Relaxed structures from a DFT study of interstitial Co in Pb2ZrTiO6 (R3m)

They can include metastable forms and reference structures, such as a clean host or a free molecule. Learned potentials proposed many of the starting structures, and made any amorphous part.

A periodic cell (CoO36Pb12Ti6Zr6, charge -1), relaxed in r2SCAN with forces of up to 0.22 eV/Å left:
61
Lattice="5.7339 -6.621 -4.7477 -2.867 8.2762 -4.7477 5.7339 6.621 4.7477" pbc="T T T"
O 4.279 2.633 -7.379
Co 4.579 4.322 -6.439
Ti 2.98 1.819 -6.199
O 1.447 5.709 -5.379
O 7.333 5.934 -5.332
O 5.661 -1.654 -5.229
O 4.258 0.897 -5.152
O 4.455 5.796 -5.189
Pb 2.921 -1.519 -4.885
Pb 6.081 3.12 -4.787
Pb 0.057 3.376 -4.836
O 2.37 2.936 -4.725
Zr 2.981 4.857 -4.078
Zr 5.803 -0.012 -3.868
Zr 8.663 5.038 -3.834
O 2.76 6.668 -2.924
O 8.608 6.827 -2.887
O 4.189 9.053 -2.876
Pb 5.369 -3.202 -2.847
O 7.25 -0.883 -2.782
O 4.215 -0.835 -2.826
O 5.756 1.738 -2.797
O 1.208 4.317 -2.828
O 7.012 4.294 -2.798
O 1.51 9.03 -2.85
O 4.219 3.967 -2.729
O 7.254 9.191 -2.747
Pb 3.028 1.771 -2.645
Pb 0.287 6.579 -2.563
Pb 5.917 6.567 -2.467
Pb 8.794 1.649 -2.445
Ti 8.641 -1.676 -1.599
Ti 2.938 8.277 -1.561
Ti 2.848 -1.624 -1.483
Ti 5.766 3.276 -1.472
Ti 0.083 3.365 -1.533
O 7.236 2.532 -0.57
O 1.506 2.568 -0.563
O 7.189 7.201 -0.616
O 1.466 7.412 -0.558
O 4.279 7.403 -0.581
O 2.837 9.922 -0.552
O 8.749 0.024 -0.503
O 4.433 2.365 -0.483
O 10.127 2.43 -0.517
O 5.582 4.915 -0.473
O 4.377 12.35 -0.496
O 2.92 -0.112 -0.392
Pb 3.07 5.088 -0.205
Pb 11.282 -0.051 -0.126
Pb 5.663 -0.029 -0.074
Zr 2.883 1.668 0.798
Zr 8.571 1.648 0.852
Zr 5.825 6.664 0.86
O 3.094 3.443 1.887
O 8.546 3.421 1.865
O 4.2 5.92 1.87
O 5.758 8.432 1.857
O 7.21 5.729 1.982
O 4.273 10.68 2.003
Pb 5.79 3.321 2.306

A periodic cell (CoO36Pb12Ti6Zr6, atomic moments summing to 1.1 μB), relaxed in r2SCAN with forces of up to 0.16 eV/Å left:
61
Lattice="5.7339 -6.621 -4.7477 -2.867 8.2762 -4.7477 5.7339 6.621 4.7477" pbc="T T T"
O 3.016 0.122 -7.628
O 4.166 2.591 -7.608
Ti 2.842 1.658 -6.265
Co 1.382 4.132 -6.332
O 4.335 0.859 -5.305
O 4.352 5.73 -5.336
O 7.185 5.835 -5.284
O 5.606 -1.685 -5.22
O 2.831 3.223 -5.185
O 1.401 5.926 -5.182
Pb 2.904 -1.568 -4.833
Pb 5.657 3.377 -4.805
Zr 5.712 0.041 -3.891
Zr 2.802 4.93 -3.929
Zr 8.555 4.994 -3.862
Pb 6.167 -3.162 -2.904
O 5.85 1.787 -2.887
O 4.339 4.027 -2.872
O 3.056 6.719 -2.893
O 4.179 9.158 -2.857
O 4.152 -0.763 -2.829
O 7.233 -0.85 -2.839
O 7.023 4.205 -2.821
O 1.482 8.938 -2.836
O 7.171 8.958 -2.774
O 1.338 4.229 -2.722
Pb 2.857 1.7 -2.466
Pb -0.051 6.484 -2.479
Pb 5.65 6.602 -2.464
Pb 8.52 1.605 -2.446
Ti 2.884 -1.67 -1.508
Ti 8.652 -1.654 -1.492
Ti -0.005 3.293 -1.525
Ti 5.731 3.32 -1.503
Ti 2.801 8.24 -1.549
O 2.674 0.021 -0.551
O 4.319 2.399 -0.589
O 7.179 2.536 -0.551
O 1.501 7.314 -0.565
O 4.336 7.491 -0.56
O 4.288 12.364 -0.556
O 8.475 -0.008 -0.517
O 10.074 2.403 -0.53
O 1.425 2.542 -0.497
O 5.586 4.947 -0.529
O 7.244 7.297 -0.541
O 2.826 9.896 -0.53
Pb 5.866 -0.059 -0.083
Pb 0.148 0.022 -0.093
Pb 2.928 5.021 -0.113
Pb 5.338 9.748 -0.052
Zr 2.951 1.61 0.857
Zr 8.634 1.66 0.857
Zr 5.75 6.605 0.881
O 2.957 3.418 1.865
O 8.62 3.41 1.944
O 7.175 5.64 1.891
O 4.176 5.843 1.92
O 5.843 8.369 1.925
O 4.332 10.725 1.959
Pb 5.83 3.316 2.288

A periodic cell (CoO36Pb12Ti6Zr6, charge +7, atomic moments summing to 3.7 μB), relaxed in r2SCAN with forces of up to 0.32 eV/Å left:
61
Lattice="5.7339 -6.621 -4.7477 -2.867 8.2762 -4.7477 5.7339 6.621 4.7477" pbc="T T T"
O 3.018 0.203 -7.696
O 3.997 2.858 -7.573
Pb 2.632 4.605 -6.958
Ti 2.867 1.545 -6.308
O 4.211 5.569 -5.524
O 4.367 0.959 -5.336
O 2.557 3.267 -5.259
O 7.065 5.835 -5.325
O 1.454 5.921 -5.246
O 5.738 -1.818 -5.025
Pb 5.805 3.521 -4.917
Co 7.078 -2.493 -4.084
Zr 8.639 5.033 -3.955
Zr 5.638 0.185 -3.918
Zr 2.87 4.958 -3.831
O 7.038 -1.129 -2.955
O 3.461 -3.227 -2.867
O 4.316 3.928 -2.88
O 0.206 1.736 -2.816
O 1.288 4.253 -2.761
O 7.041 4.307 -2.803
O 3.033 6.676 -2.756
O 7.116 8.968 -2.841
O 4.148 9.342 -2.779
O 4.156 -0.53 -2.696
O 6.02 1.747 -2.735
Pb 8.643 1.693 -2.748
O 1.371 8.924 -2.736
Pb 5.904 6.646 -2.598
Pb 0.215 6.67 -2.556
Pb 3.004 1.794 -2.549
Ti -0.111 3.254 -1.749
Ti 8.651 -1.591 -1.588
Ti 2.936 8.491 -1.587
Ti 2.887 -1.575 -1.513
Ti 5.817 3.328 -1.541
O 4.349 12.249 -0.691
O 8.294 -0.021 -0.61
O 4.382 2.301 -0.569
O 10.089 2.342 -0.64
O 5.424 5.03 -0.595
Pb 3.234 5.581 -0.592
O 7.254 7.252 -0.596
O 1.574 7.247 -0.501
O 4.339 7.586 -0.488
O 2.589 -0.029 -0.443
O 1.438 2.735 -0.411
O 2.696 9.895 -0.425
Pb 5.757 -0.082 -0.33
O 7.197 2.865 -0.335
Pb 5.714 9.962 -0.286
Pb 0.04 0.112 -0.13
Pb 8.684 4.89 -0.147
Zr 8.621 1.617 0.725
Zr 2.99 1.599 0.793
Zr 5.847 6.639 0.863
O 2.726 3.529 1.646
O 7.225 5.433 1.777
O 4.094 5.893 1.856
O 4.307 10.662 1.928
Pb 5.831 3.416 2.081

A periodic cell (CoO36Pb12Ti6Zr6, charge +6, atomic moments summing to 2.9 μB), relaxed in r2SCAN with forces of up to 0.20 eV/Å left:
61
Lattice="5.7339 -6.621 -4.7477 -2.867 8.2762 -4.7477 5.7339 6.621 4.7477" pbc="T T T"
O 4.063 2.507 -7.631
Ti 2.915 1.618 -6.208
O 7.353 5.925 -5.386
O 5.621 -1.668 -5.273
O 4.266 0.846 -5.271
O 1.461 5.84 -5.309
O 2.747 3.286 -5.221
O 4.449 5.74 -5.115
Pb 3.097 -1.702 -5.037
Pb 5.827 3.134 -4.985
Pb 0.153 3.289 -4.914
Zr 5.848 -0.059 -3.868
Zr 2.922 4.926 -3.876
Zr 8.587 4.886 -3.882
O 6.879 4.238 -2.967
O 4.16 -0.776 -2.884
O 1.191 4.257 -2.896
O 8.409 6.75 -2.903
O 4.021 9.232 -2.861
O 5.64 1.753 -2.835
O 2.769 6.727 -2.823
O 1.369 9.032 -2.835
O 7.14 9.198 -2.767
Pb 2.468 10.963 -2.809
O 7.301 -0.868 -2.718
Pb 3.06 1.628 -2.668
Pb 5.561 -3.479 -2.558
O 4.107 3.997 -2.56
Pb 5.867 6.511 -2.646
Pb 8.79 1.648 -2.471
Pb 0.112 6.529 -2.521
Ti 3.043 -1.64 -1.609
Ti 0.08 3.306 -1.587
Ti 5.805 3.311 -1.567
Ti 8.466 -1.712 -1.522
Ti 2.838 8.151 -1.498
O 7.319 2.6 -0.677
O 2.979 0.008 -0.585
O 1.584 2.643 -0.625
O 5.694 5.004 -0.581
O 2.645 9.965 -0.599
O 4.183 12.522 -0.634
O 10.207 2.349 -0.471
O 1.364 7.467 -0.536
O 4.212 7.499 -0.471
O 7.183 7.466 -0.529
O 8.747 -0.045 -0.444
O 4.531 2.503 -0.264
Pb 3.058 4.719 -0.343
Pb 5.573 -0.099 -0.168
Pb 11.107 0.24 0.157
Zr 2.712 1.562 0.745
Zr 5.752 6.705 0.654
Zr 8.445 1.716 0.848
O 8.691 3.481 1.846
O 5.739 8.416 1.826
O 3.029 3.352 1.974
O 4.499 5.7 2.103
O 7.051 5.698 2.076
O 4.177 10.644 2.059
Co 5.801 4.993 3.088

A periodic cell (CoO36Pb12Ti6Zr6, charge +6, atomic moments summing to 1.1 μB), relaxed in r2SCAN with forces of up to 0.15 eV/Å left:
61
Lattice="5.7339 -6.621 -4.7477 -2.867 8.2762 -4.7477 5.7339 6.621 4.7477" pbc="T T T"
O 3.993 2.481 -7.727
Ti 2.892 1.633 -6.192
O 7.347 5.935 -5.382
O 5.611 -1.69 -5.265
O 4.281 0.854 -5.306
O 1.478 5.862 -5.319
O 2.774 3.296 -5.236
O 4.468 5.735 -5.1
Pb 3.085 -1.654 -5.023
Pb 5.806 3.146 -4.956
Pb 0.132 3.267 -4.925
Pb 8.131 8.456 -4.532
Zr 5.851 -0.069 -3.856
Zr 2.923 4.93 -3.882
Zr 8.608 4.899 -3.906
O 6.891 4.238 -2.978
O 3.013 -3.128 -2.93
O 4.16 -0.764 -2.901
O 1.196 4.269 -2.9
O 8.386 6.774 -2.934
O 3.962 9.314 -2.861
O 5.639 1.745 -2.812
O 2.808 6.733 -2.821
O 1.321 8.99 -2.832
O 7.288 -0.888 -2.7
Pb 3.05 1.602 -2.691
O 7.084 9.192 -2.73
Pb 2.374 10.934 -2.744
Pb 5.543 -3.452 -2.576
O 4.111 3.993 -2.552
Pb 5.824 6.488 -2.624
Pb 8.833 1.639 -2.483
Pb 0.099 6.539 -2.513
Ti 3.009 -1.643 -1.608
Ti 0.116 3.311 -1.604
Ti 5.833 3.321 -1.574
Ti 8.485 -1.711 -1.513
Ti 2.835 8.128 -1.496
O 7.364 2.625 -0.696
O 1.632 2.667 -0.651
O 3.012 0.037 -0.62
O 5.709 5.018 -0.604
O 2.612 9.981 -0.627
O 4.229 12.515 -0.625
O 10.281 2.249 -0.461
O 1.382 7.449 -0.522
O 4.244 7.537 -0.488
O 7.207 7.459 -0.512
O 8.74 -0.048 -0.402
Pb 3.092 4.716 -0.329
Pb 5.555 -0.103 -0.19
O 4.581 2.532 -0.188
Zr 2.685 1.541 0.722
Zr 5.763 6.677 0.699
Zr 8.413 1.743 0.86
O 5.759 8.434 1.811
O 3.027 3.31 1.998
O 4.468 5.718 2.084
O 7.089 5.711 2.06
O 4.169 10.625 2.06
Co 5.81 4.995 3.081

A periodic cell (CoO36Pb12Ti6Zr6, charge +6, atomic moments summing to 4.6 μB), relaxed in r2SCAN with forces of up to 0.16 eV/Å left:
61
Lattice="5.7339 -6.621 -4.7477 -2.867 8.2762 -4.7477 5.7339 6.621 4.7477" pbc="T T T"
O 4.054 2.517 -7.63
Ti 2.91 1.616 -6.201
O 7.393 5.957 -5.411
O 5.62 -1.671 -5.272
O 4.264 0.842 -5.271
O 1.465 5.846 -5.311
O 2.751 3.291 -5.222
O 4.448 5.751 -5.12
Pb 3.09 -1.704 -5.027
Pb 5.83 3.135 -4.988
Pb 0.159 3.281 -4.924
Pb 8.226 8.53 -4.553
Zr 5.835 -0.054 -3.876
Zr 2.923 4.924 -3.873
Zr 8.601 4.874 -3.876
O 6.887 4.246 -2.975
O 4.156 -0.772 -2.885
O 1.196 4.255 -2.895
O 8.404 6.762 -2.911
O 4.03 9.19 -2.857
O 5.646 1.758 -2.847
O 2.765 6.715 -2.815
O 1.366 9.011 -2.846
Pb 2.481 10.948 -2.83
O 7.298 -0.861 -2.721
Pb 3.056 1.626 -2.654
O 7.121 9.208 -2.742
Pb 5.567 -3.477 -2.552
O 4.112 3.998 -2.559
Pb 5.856 6.505 -2.641
Pb 8.797 1.633 -2.469
Pb 0.113 6.531 -2.527
Ti 3.04 -1.637 -1.611
Ti 0.093 3.308 -1.593
Ti 5.803 3.309 -1.571
Ti 8.455 -1.7 -1.54
Ti 2.835 8.151 -1.492
O 7.316 2.596 -0.676
O 2.963 0.007 -0.586
O 1.582 2.644 -0.622
O 5.698 5.001 -0.586
O 2.643 9.96 -0.596
O 4.192 12.532 -0.633
O 10.213 2.34 -0.459
O 1.355 7.466 -0.538
O 4.208 7.494 -0.465
O 7.178 7.474 -0.533
O 8.746 -0.049 -0.44
O 4.512 2.494 -0.291
Pb 3.062 4.716 -0.342
Pb 5.574 -0.118 -0.16
Zr 2.714 1.563 0.746
Zr 5.751 6.705 0.659
Zr 8.433 1.715 0.856
O 5.741 8.424 1.826
O 8.689 3.478 1.852
O 3.028 3.351 1.979
O 4.501 5.717 2.102
O 7.061 5.716 2.068
O 4.175 10.635 2.068
Co 5.816 5.01 3.082

A periodic cell (CoO36Pb12Ti6Zr6, charge +5, atomic moments summing to 1.9 μB), relaxed in r2SCAN with forces of up to 0.18 eV/Å left:
61
Lattice="5.7339 -6.621 -4.7477 -2.867 8.2762 -4.7477 5.7339 6.621 4.7477" pbc="T T T"
O 3.048 0.148 -7.59
O 1.647 2.506 -7.627
O 4.298 2.566 -7.514
Ti 2.843 1.605 -6.183
O 5.784 -1.631 -5.28
O 2.955 3.324 -5.271
O 4.235 5.906 -5.276
O 7.219 5.936 -5.327
O 4.357 0.941 -5.243
O 1.263 5.761 -5.128
Pb 5.565 3.14 -4.942
Zr 5.597 -0.061 -3.875
Zr 2.777 4.92 -3.891
Zr 8.551 4.931 -3.878
O 7.275 -0.754 -2.872
O 4.499 4.206 -2.922
O -1.196 4.277 -2.937
O 4.292 9.071 -2.858
O 5.816 1.769 -2.813
O 2.949 6.713 -2.798
O 1.646 9.229 -2.817
O 4.132 -0.845 -2.73
Pb 8.355 1.551 -2.657
O 1.561 4.013 -2.599
O 7.256 4.094 -2.631
Pb 5.538 6.458 -2.605
Pb 5.855 -3.471 -2.53
Pb 2.643 1.669 -2.481
Pb -0.148 6.53 -2.541
Ti 8.439 -1.653 -1.603
Ti -0.1 3.297 -1.588
Ti 5.623 3.318 -1.576
Ti 2.953 -1.666 -1.517
Ti 2.793 8.182 -1.493
O 8.434 0.068 -0.6
O 4.138 2.614 -0.627
O 9.876 2.656 -0.606
O 5.712 5.039 -0.591
O 3.033 9.987 -0.566
O 4.102 12.568 -0.612
O 1.452 7.532 -0.466
O 4.276 7.521 -0.506
O 7.23 7.471 -0.46
O 2.705 -0.011 -0.439
O 1.226 2.378 -0.429
O 6.951 2.583 -0.287
Pb 8.36 4.723 -0.29
Pb 2.606 4.879 -0.311
Pb 5.902 -0.111 -0.167
Pb 5.566 9.873 -0.212
Pb 0.319 0.247 0.17
Zr 5.667 6.68 0.719
Zr 8.728 1.587 0.765
Zr 2.992 1.714 0.855
Pb 6.084 2.73 1.937
O 2.719 3.467 1.897
O 5.73 8.428 1.863
O 8.43 3.36 1.974
O 4.352 5.735 2.087
O 6.982 5.716 2.09
Co 5.648 5.015 3.116

A periodic cell (CoO36Pb12Ti6Zr6, charge +5, atomic moments summing to 3.8 μB), relaxed in r2SCAN with forces of up to 0.16 eV/Å left:
61
Lattice="5.7339 -6.621 -4.7477 -2.867 8.2762 -4.7477 5.7339 6.621 4.7477" pbc="T T T"
O 3.019 0.137 -7.566
O 1.59 2.529 -7.533
O 4.257 2.577 -7.52
Ti 2.847 1.591 -6.2
O 5.785 -1.615 -5.286
O 4.384 0.951 -5.261
O 2.976 3.323 -5.251
O 4.251 5.892 -5.255
O 7.261 5.947 -5.34
O 1.287 5.772 -5.158
Pb 5.559 3.148 -4.949
Zr 5.608 -0.052 -3.888
Zr 2.776 4.909 -3.883
Zr 8.56 4.918 -3.857
O 4.483 4.204 -2.883
O -1.209 4.26 -2.925
O 4.248 9.092 -2.877
O 4.115 -0.819 -2.755
O 7.273 -0.763 -2.848
O 5.806 1.773 -2.838
O 2.967 6.707 -2.805
O 1.576 9.132 -2.811
O 7.233 4.105 -2.66
Pb 8.326 1.579 -2.586
O 1.541 4.039 -2.606
Pb 5.51 6.463 -2.637
Pb 5.821 -3.491 -2.504
Pb 2.666 1.659 -2.485
Pb -0.148 6.553 -2.535
Ti 8.405 -1.653 -1.603
Ti -0.082 3.293 -1.591
Ti 5.638 3.312 -1.578
Ti 2.975 -1.662 -1.541
Ti 2.773 8.215 -1.484
O 8.49 0.03 -0.562
O 4.224 2.578 -0.564
O 9.95 2.618 -0.563
O 5.758 5.017 -0.556
O 4.315 7.533 -0.55
O 4.078 12.577 -0.628
O 2.708 -0.008 -0.476
O 1.468 7.5 -0.453
O 3.01 9.965 -0.538
O 1.303 2.455 -0.437
O 7.055 2.553 -0.402
O 7.275 7.454 -0.407
Pb 8.383 4.722 -0.302
Pb 2.574 4.848 -0.329
Pb 5.53 9.883 -0.254
Pb 5.863 -0.139 -0.129
Pb 0.22 0.324 0.15
Zr 5.678 6.709 0.669
Zr 8.699 1.598 0.792
Zr 2.956 1.689 0.85
Pb 5.96 2.747 1.815
O 2.768 3.457 1.931
O 5.754 8.418 1.875
O 8.439 3.401 1.953
O 4.395 5.731 2.101
O 6.952 5.721 2.112
Co 5.651 5.024 3.117

A periodic cell (CoO36Pb12Ti6Zr6, charge +2, atomic moments summing to 1 μB), relaxed in r2SCAN with forces of up to 0.15 eV/Å left:
61
Lattice="5.7339 -6.621 -4.7477 -2.867 8.2762 -4.7477 5.7339 6.621 4.7477" pbc="T T T"
O 4.187 2.328 -7.619
Ti 2.861 1.727 -6.254
O 5.673 -1.617 -5.361
Pb 3.343 -1.433 -5.255
O 4.205 0.775 -5.257
O 2.832 3.288 -5.26
O 1.347 5.699 -5.345
O 4.226 5.834 -5.306
O 7.065 5.759 -5.268
Pb 0.117 3.39 -4.904
Pb 5.748 3.348 -4.813
Zr 5.793 0.042 -3.873
Zr 2.88 4.992 -3.903
Zr 8.61 4.954 -3.905
O 4.258 -0.983 -2.917
O 7.196 -0.985 -2.872
O 7.037 4.014 -2.862
O 1.295 4.069 -2.897
O 4.234 8.926 -2.854
O 1.493 9.128 -2.884
O 5.596 1.723 -2.798
O 4.324 4.095 -2.828
O 8.428 6.65 -2.792
O 2.67 6.714 -2.849
O 7.188 9.024 -2.822
Pb 5.714 -3.086 -2.514
Pb 3.016 1.674 -2.528
Pb 8.802 1.774 -2.511
Pb 0.168 6.679 -2.534
Pb 5.903 6.75 -2.509
Pb 2.411 11.376 -2.403
Ti 5.688 3.314 -1.568
Ti 2.816 -1.67 -1.53
Ti 8.553 -1.581 -1.511
Ti 0.056 3.283 -1.548
Ti 2.914 8.232 -1.512
O 2.837 0.013 -0.631
O 8.549 0.01 -0.551
O 4.219 2.512 -0.579
O 1.367 7.496 -0.562
O 2.79 9.924 -0.567
O 1.376 2.521 -0.513
O 9.989 2.533 -0.532
O 4.202 7.385 -0.5
O 7.075 7.527 -0.535
O 7.044 2.527 -0.414
O 5.736 4.901 -0.444
O 4.274 12.524 -0.434
Pb 2.942 4.939 -0.055
Pb 5.744 0.081 -0.041
Co 7.068 4.101 0.724
Zr 2.774 1.621 0.809
Zr 8.627 1.648 0.848
Zr 5.724 6.659 0.864
O 2.898 3.349 1.911
O 8.401 3.373 1.916
O 7.188 5.651 1.867
O 4.159 5.768 1.909
O 5.609 8.352 1.954
O 4.272 10.676 1.954
Pb 5.771 6.504 4.658

A periodic cell (CoO36Pb12Ti6Zr6, charge +1, atomic moments summing to 2 μB), relaxed in r2SCAN:
61
Lattice="5.7339 -6.621 -4.7477 -2.867 8.2762 -4.7477 5.7339 6.621 4.7477" pbc="T T T"
O 4.241 2.316 -7.603
Ti 2.873 1.723 -6.259
O 5.7 -1.625 -5.351
O 4.226 0.759 -5.272
O 2.885 3.298 -5.276
O 1.434 5.746 -5.327
O 7.123 5.716 -5.29
O 4.29 5.822 -5.292
Pb 3.374 -1.437 -5.198
Pb 0.066 3.372 -4.871
Pb 5.713 3.369 -4.792
Zr 5.857 0.039 -3.879
Zr 2.889 4.981 -3.89
Zr 8.614 4.969 -3.892
O 4.306 -0.963 -2.94
O 7.089 3.993 -2.86
O 1.316 4.083 -2.88
O 4.376 4.111 -2.861
O 7.254 9.048 -2.859
O 1.55 9.156 -2.878
O 7.254 -0.93 -2.829
O 5.58 1.722 -2.826
O 2.708 6.718 -2.844
O 8.447 6.662 -2.802
O 4.29 8.915 -2.842
Pb 5.663 -3.112 -2.486
Pb 3.073 1.584 -2.523
Pb 8.798 1.789 -2.498
Pb 0.176 6.674 -2.529
Pb 5.862 6.754 -2.488
Pb 2.445 11.382 -2.408
Ti 2.811 -1.681 -1.518
Ti 8.574 -1.59 -1.508
Ti 0.084 3.272 -1.55
Ti 5.738 3.318 -1.534
Ti 2.942 8.247 -1.498
O 3.02 0.014 -0.587
O 4.246 2.555 -0.565
O 1.396 7.516 -0.571
O 2.891 9.93 -0.566
O 8.708 -0.033 -0.515
O 7.092 2.385 -0.517
O 1.383 2.468 -0.516
O 10.018 2.526 -0.537
O 5.687 4.972 -0.521
O 4.239 7.407 -0.497
O 7.098 7.542 -0.544
O 4.35 12.511 -0.405
Pb 5.702 0.04 -0.059
Pb 3.046 4.922 -0.072
Co 7.063 4.068 0.693
Zr 2.792 1.613 0.814
Zr 8.6 1.677 0.858
Zr 5.785 6.629 0.884
O 2.945 3.359 1.893
O 4.224 5.743 1.9
O 5.618 8.38 1.919
O 8.557 3.352 1.995
O 7.264 5.787 1.975
O 4.302 10.692 1.952
Pb 5.676 6.581 4.682

A periodic cell (CoO36Pb12Ti6Zr6, atomic moments summing to 1.1 μB), relaxed in r2SCAN with forces of up to 0.23 eV/Å left:
61
Lattice="5.7339 -6.621 -4.7477 -2.867 8.2762 -4.7477 5.7339 6.621 4.7477" pbc="T T T"
O 4.095 2.508 -7.574
Ti 2.865 1.674 -6.237
O 4.266 0.789 -5.27
Pb 6.069 3.58 -5.302
O 4.247 5.774 -5.274
O 5.702 -1.694 -5.23
O 2.693 3.294 -5.204
O 1.368 5.781 -5.234
O 7.098 5.875 -5.232
Pb 0.055 3.322 -4.776
Co 4.158 2.429 -4.08
Zr 5.653 0.031 -3.864
Zr 2.893 4.954 -3.857
Zr 8.629 4.989 -3.857
O 2.778 6.745 -2.864
O 4.06 9.157 -2.893
O 7.112 -0.997 -2.837
O 4.133 -0.892 -2.803
O 7.093 4.089 -2.846
O 1.259 4.196 -2.815
O 8.542 6.712 -2.829
O 7.102 8.947 -2.804
O 5.744 1.701 -2.739
O 4.302 4.046 -2.726
O 1.306 8.989 -2.676
Pb 5.9 -3.215 -2.502
Pb 8.435 1.889 -2.487
Pb 5.907 6.624 -2.471
Pb 0.197 6.662 -2.495
Pb 2.467 1.415 -2.415
Ti 2.904 -1.702 -1.46
Ti 8.59 -1.573 -1.5
Ti -0.067 3.347 -1.465
Ti 5.635 3.305 -1.505
Ti 2.894 8.259 -1.515
O 4.309 7.48 -0.579
O 8.384 -0.005 -0.504
O 10.033 2.41 -0.51
O 1.381 2.531 -0.482
O 7.173 2.53 -0.546
O 5.742 4.954 -0.522
O 1.48 7.328 -0.496
O 7.168 7.359 -0.513
O 2.82 9.903 -0.522
O 4.266 12.366 -0.533
O 2.738 -0.081 -0.43
O 4.36 2.451 -0.383
Pb 5.831 0.027 -0.124
Pb 2.692 4.978 -0.08
Pb 8.45 5.021 -0.057
Pb 0.019 0.019 -0.009
Zr 2.874 1.651 0.835
Zr 5.59 6.596 0.846
Zr 8.602 1.671 0.867
O 8.441 3.395 1.931
O 7.143 5.749 1.915
O 4.085 5.758 1.906
O 5.8 8.367 1.874
O 2.726 3.345 1.986
O 4.29 10.614 1.954
Pb 5.927 3.326 2.238

A periodic cell (CoO36Pb12Ti6Zr6, charge -1), relaxed in r2SCAN:
61
Lattice="5.7339 -6.621 -4.7477 -2.867 8.2762 -4.7477 5.7339 6.621 4.7477" pbc="T T T"
O 4.228 2.235 -7.618
Ti 2.862 1.709 -6.195
O 2.915 3.381 -5.307
O 5.705 -1.734 -5.226
O 4.236 0.819 -5.193
O 4.054 5.99 -5.24
O 1.288 5.795 -5.107
O 6.892 5.765 -4.978
Pb 5.887 3.423 -4.809
Zr 5.659 0.089 -3.784
Zr 2.882 4.951 -3.84
Zr 8.651 4.969 -3.846
O 7.191 -0.921 -2.865
O 7.207 3.87 -2.878
O 1.4 3.955 -2.797
O 4.464 4.2 -2.788
O 1.368 8.945 -2.764
O 7.245 9.024 -2.825
O 4.156 9.096 -2.797
O 4.301 -0.952 -2.677
O 8.437 6.593 -2.668
O 2.789 6.689 -2.74
Pb 5.951 6.663 -2.665
Pb 2.492 1.51 -2.575
O 5.732 1.694 -2.599
O 8.395 -3.367 -2.53
Pb 5.789 -3.123 -2.475
Pb 8.445 1.742 -2.466
Pb 0.022 6.875 -2.488
Pb 3.26 11.444 -2.461
Ti 8.588 -1.678 -1.514
Ti -0.07 3.31 -1.48
Ti 2.878 8.294 -1.511
Ti 2.926 -1.649 -1.442
Ti 5.692 3.416 -1.396
O 6.217 5.221 -0.845
O 2.776 0.04 -0.546
O 8.373 0.05 -0.484
O 1.332 2.406 -0.458
O 9.989 2.451 -0.53
Pb 2.497 5.188 -0.499
O 1.383 7.467 -0.454
O 2.781 9.945 -0.544
O 4.188 12.565 -0.487
O 7.159 2.634 -0.394
O 4.2 7.458 -0.433
O 7.151 7.673 -0.415
O 4.315 2.723 -0.281
Pb 5.895 -0.056 -0.134
Pb 0.137 0.036 -0.116
Pb 8.536 4.98 -0.131
Pb 5.815 9.749 0.002
Zr 5.613 6.431 0.784
Zr 8.665 1.645 0.87
Zr 2.874 1.697 0.88
Co 4.085 4.105 1.127
O 7.301 5.791 1.825
O 5.79 8.244 1.936
O 4.38 10.619 1.91
O 8.572 3.373 2.018
O 4.25 5.713 2.148

A periodic cell (CoO36Pb12Ti6Zr6, atomic moments summing to 1.1 μB), relaxed in r2SCAN with forces of up to 0.18 eV/Å left:
61
Lattice="5.7339 -6.621 -4.7477 -2.867 8.2762 -4.7477 5.7339 6.621 4.7477" pbc="T T T"
O 4.219 2.29 -7.599
Ti 2.863 1.696 -6.193
O 2.826 3.344 -5.279
O 4.106 5.941 -5.263
O 5.698 -1.715 -5.221
O 4.239 0.836 -5.205
O 1.31 5.792 -5.138
O 6.942 5.788 -5.034
Pb 5.915 3.474 -4.921
Pb 0.132 3.277 -4.758
Zr 2.911 4.954 -3.854
Zr 5.648 0.05 -3.827
Zr 8.643 4.988 -3.825
O 7.199 -0.938 -2.887
O 1.396 4.017 -2.79
O 7.145 3.985 -2.825
O 4.435 4.131 -2.809
O 2.839 6.698 -2.752
O 1.376 8.953 -2.767
O 7.219 8.998 -2.827
O 4.16 9.112 -2.787
O 4.286 -0.948 -2.702
O 5.78 1.68 -2.652
O 8.462 6.627 -2.685
Pb 5.81 -3.109 -2.485
Pb 2.583 1.584 -2.5
Pb 8.448 1.714 -2.455
Pb 5.93 6.621 -2.517
Pb 0.005 6.872 -2.509
Pb 3.247 11.411 -2.393
Ti 8.615 -1.652 -1.515
Ti -0.088 3.316 -1.48
Ti 5.711 3.3 -1.518
Ti 2.878 8.274 -1.489
Ti 2.916 -1.624 -1.439
O 2.799 0.038 -0.522
O 8.396 0.028 -0.5
O 1.367 2.443 -0.47
O 10.015 2.435 -0.517
O 7.189 2.582 -0.46
O 5.863 5.024 -0.548
Pb 2.451 5.166 -0.515
O 1.389 7.448 -0.481
O 7.117 7.569 -0.463
O 2.74 9.955 -0.525
O 4.23 12.523 -0.461
O 4.336 2.591 -0.392
O 4.203 7.491 -0.414
Pb 5.865 -0.059 -0.099
Pb 0.097 0.046 -0.069
Pb 8.448 4.935 -0.05
Zr 8.654 1.632 0.869
Zr 2.888 1.703 0.874
Co 4.218 4.09 0.944
Zr 5.649 6.594 0.87
O 7.291 5.828 1.887
O 4.373 10.632 1.921
O 8.542 3.394 1.974
O 5.822 8.323 1.958
O 4.251 5.741 2.106
O 2.73 3.284 2.185
